| Compound | Symmetry | System | lab value | Functional | Remark | Result |
|---|---|---|---|---|---|---|
| ordered Al0.5Ga0.5As | P3m1 | 3 + 3 superlattice | - | MACE-MPA-0+D3(BJ) (machine-learned potential) | - | bulk modulus B_0 83 GPa |
| Co2Ni2Si3Ge | P1 | 2 + 2 superlattice | - | GFN1-xTB (tight binding) | - | bulk modulus B_0 125 GPa |
| YScN2 | R-3m | - | - | PET-MAD-S 1.6 (machine-learned potential) | - | V/N 13.0 Å³ per atom |
| HfVO4 | I-4m2 | - | - | PBE | doubtful | N(E) within ~0.4 eV of E_F 0.434 states/eV per atom; spin polarisation in the vicinity of the Fermi level 96.72 % |
| MoGeSi | I4mm | - | - | PBE | - | N(E) within ~0.4 eV of E_F 0.194 states/eV per atom |
| TiCo2Al | P4/mmm | - | TiCo2Al (Fm-3m): ordered moment 0.35 μB (for Co) | LDA | - | N(E) within ~0.4 eV of E_F 0.787 states/eV per atom; maximum local spin moment 0.000 μ_B |
| CoNiSi4 | P4/mmm | 1 + 1 superlattice | - | PET-MAD-S 1.6 (machine-learned potential) | - | V/N 12.6 Å³ per atom |
| CoNiPd | P3m1 | - | - | EAM (force field) | - | bulk modulus B_0 160 GPa |
| BaSrW2O6 | P4/mmm | - | - | PBEsol | - | formation enthalpy -2.48 eV per atom |
| MoSTe | P6_3mc | - | - | PBE+D3(BJ) | - | calculated density 6.981 g/cc; mean nearest-neighbour distance 2.515 Å; lattice parameter a 3.317 Å; lattice parameter c 12.76 Å; average bond length from Mo to its 6 closest atoms 2.565 Å |
| Ti2Pt2GeSi | P-4m2 | - | - | PET-MAD-S 1.6+D3(BJ) (machine-learned potential) | - | bulk modulus B_0 172 GPa |
| MnP-type RhGe | - | - | band gap 0 eV (B31 (MnP type), a metal, no gap) | PBEsol | - | computed electronic band gap 0.00 eV |
| BiSbSTe2 | - | two-dimensional (2D) nanosheet | - | r2SCAN+rVV10 | doubtful | ionization potential 5.28 eV |
| ordered In0.5Ga0.5Sb | P3m1 | - | - | PBE | - | V/N 33.3 Å³ per atom |
| ordered In0.5Ga0.5Te | - | two-dimensional (2D) nanosheet, two layers, turned 180°, Te over a hollow | - | PBE+D3 | doubtful | ionization potential 5.00 eV |
| C11b MoSi2 | - | - | formation enthalpy -31.48 kcal/mol (298 K) | PBEsol | - | formation enthalpy -0.60 eV per atom |
| Bi2Te3 | - | two-dimensional (2D) nanosheet, two layers, turned 180°, Te over Bi | - | r2SCAN+D3(BJ) | - | computed electronic band gap 0.87 eV |
| WMoSeSTe2 | P3m1 | 1 + 1 superlattice | - | rev-vdW-DF2 | - | V/N 22.0 Å³ per atom |
| ZrSeTe | - | two-dimensional (2D) nanosheet | - | PBE+D3(BJ) | - | formation enthalpy -0.88 eV per atom |
| Pt3SnPbTeS | R3m | 2 + 2 superlattice | - | PBE | - | V/N 23.2 Å³ per atom |
| NbMoCSi | P3m1 | - | - | r2SCAN+rVV10 | doubtful: it includes the strain energy of another functional's geometry | formation enthalpy -0.22 eV per atom |
| WSSe | - | two-dimensional (2D) nanosheet, two layers, turned 180°, Se over W | - | HSE06@PBE | doubtful | ionization potential 5.87 eV |
| NaCuIn2I8 | P3m1 | 1 + 1 superlattice | - | LDA | doubtful: it includes the strain energy of another functional's geometry | formation enthalpy -0.73 eV per atom |
| MoReS2Te2 | Cm | - | - | PBE+D3(BJ) | - | formation enthalpy -0.35 eV per atom |